Computed values

Experiment gives ZnTe (F-43m) a Poisson's ratio of 0.3 (isotropic average of measured elastic constants), a longitudinal speed of sound of 3.8 km/s (298 K) and a Debye temperature of 220 K (from elastic constants, from measured elastic constants). Calculations on hexagonal zinc telluride ZnTe (P6₄22, #181) with vdW-DF2 yield an elastic constant C44 of 17.12 GPa, a VRH Poisson's ratio of 0.263, an aggregate compressional wave velocity VP of 3.337 km s⁻¹, a transverse elastic wave velocity in the polycrystal of 1.892 km s⁻¹ and an elastic Debye temperature θD of 202.1 K.

With PET-OMat-S (machine-learned potential), we obtain for tetragonal Zr-Rh-Fe compound Zr₄RhFe (I422, #97) an elastic constant C44 of 17.98 GPa, a VRH Poisson's ratio of 0.431, an aggregate compressional wave velocity VP of 4.285 km s⁻¹, a transverse elastic wave velocity in the polycrystal of 1.492 km s⁻¹ and an elastic Debye temperature θD of 187.8 K.